compound	space group	case	experiment	method	remark	result
Ge2SSe	P21/m, #11	under uniaxial strain of +0.75% in the [010] direction	unstrained Ge2SSe (alloy, Pnma): band gap = 1.28 eV (optical absorption)	GW (G₀W₀@PBE)	-	calculated band-gap energy 1.22 eV
Sn4GeS3Te2	Cm, #8	-	-	LDA	doubtful: the gap is so narrow that the bands may be crossed or inverted	calculated Eg^dir 0.131 eV
In3GaSe3S	-	sheet	-	GGA-PBEsol	-	conduction band minimum below the vacuum level 4.38 eV
TaSi5C6	P3m1	+2% biaxial strain in the (0001) plane	-	r2SCAN+rVV10	-	electronic density of states near the Fermi level (within about 0.4 eV) 0.147 states/eV per atom
Mo2Se3Te	P3m1, #156	+1.5% [0001] uniaxial strain, lateral dimensions fixed	-	PBE+D3(BJ)	doubtful	mean electronic dielectric constant ε∞ 15.18; long-wavelength index of refraction (isotropic average) 3.896
PbSiCSn	R3m	-	-	r2SCAN+rVV10	-	a-axis length 3.287 Å; c-axis length 53.23 Å; theoretical density 7.319 g/cm³; avg. NN distance rNN 2.224 Å
GeSi5	P3m1, #156	(0001)-plane biaxial strain: -2%	-	GGA-PBE	-	calculated band-gap energy 0.31 eV
CoCu2Ga	P4mm	-	-	GGA-PBEsol	-	magnetic moment 0.06 μ_B/atom
zinc-blende GaN	F-43m	-	GaN (P63mc): volume = 11.52 Å³/atom (diffraction)	GGA-PBEsol	-	volume 11.4 Å3/atom
GeSSe	-	two-dimensional structure, under an in-plane biaxial strain of +4%	-	LAK	-	calculated Eg^dir 1.183 eV
Sc3In2N5	R-3m	+2.4% biaxial strain in the (0001) plane	-	GGA-PBEsol	-	directionally averaged hole effective mass (harmonic mean) 0.577 mₑ; mean in-plane stress σ∥ (positive = tensile) 9.860 GPa
PtMoTe4	P-6m2, #187	(0001)-plane biaxial strain: +2%	-	rev-vdW-DF2	doubtful	elastic strain energy 5.088 meV atom⁻¹
WSe2	R3m	on the lattice of WS2	WSe2 (P63/mmc): smallest direct gap = 1.69 eV (as the energy of the A exciton, extrapolated to 0 K, by reflectance contrast spectroscopy, on a flake 20 nm thick)	HSE06@PBE	-	calculated Eg^dir 2.127 eV
Ag2BeSiO4	Pc, #7	-	-	GGA-PBEsol	-	calculated Eg^dir 1.152 eV
LuAuGe	P63mc, #186	under uniaxial strain of +1.5% in the [11-20] direction	unstrained LuAuGe (P63mc): volume = 19.68 Å³/atom (diffraction)	AM05	-	volume 19.7 Å3/atom
SnBrCl	P4/nmm, #129	-	-	LDA	-	volume 28.1 Å3/atom
WRuO4	Cmmm, #65	-	-	AM05	-	electronic density of states near the Fermi level (within about 0.2 eV) 0.500 states/eV per atom
cadmium(II) telluride	-	(111)-plane biaxial strain: +2%	-	CHGNet 0.3.0+D3(BJ) (machine-learned potential)	-	elastic strain energy 0.045 meV atom⁻¹; mean in-plane stress σ∥ (positive = tensile) -0.032 GPa
Ta3NbO10	Pmm2, #25	(001)-plane biaxial strain: +1.5%	-	GGA-PBEsol	-	directionally averaged hole effective mass (harmonic mean) 1.792 mₑ
Zn2PCl	P3m1, #156	(0001)-plane biaxial strain: +1%	-	PBEsol+D3(BJ)	-	elastic strain energy 1.965 meV atom⁻¹; mean in-plane stress σ∥ (positive = tensile) 1.490 GPa
chalcopyrite silver aluminum ditelluride	-	(001)-plane biaxial strain: +1.6%	unstrained AgAlTe2 (I-42d): volume = 29.31 Å³/atom (diffraction)	rev-vdW-DF2	-	volume 31.5 Å3/atom
Li2NbBiO6	R-3, #148	(0001)-plane biaxial strain: +0.75%	-	GGA-PBE	-	strain component in the direction normal to (0001) -0.665 %
Ga4SbAs3	P-43m, #215	-	-	GGA-PBEsol	-	theoretical density 5.372 g/cm³; avg. NN distance rNN 2.491 Å; a-axis length 5.782 Å; mean bond length between the Ga site and its 4 nearest neighbours 2.505 Å
FeNi	P4/mmm	on the lattice of FePd	unstrained Fe0.5Ni0.5 (alloy, Fm-3m): ordered moment = 2.54 μB (single crystal, for Fe, 300 K, disordered, neutron scattering)	GGA-PBEsol	-	electronic density of states near the Fermi level (within about 0.2 eV) 0.848 states/eV per atom; near-EF spin polarization -55.83 %; highest spin magnetic moment among all atomic sites 2.843 μ_B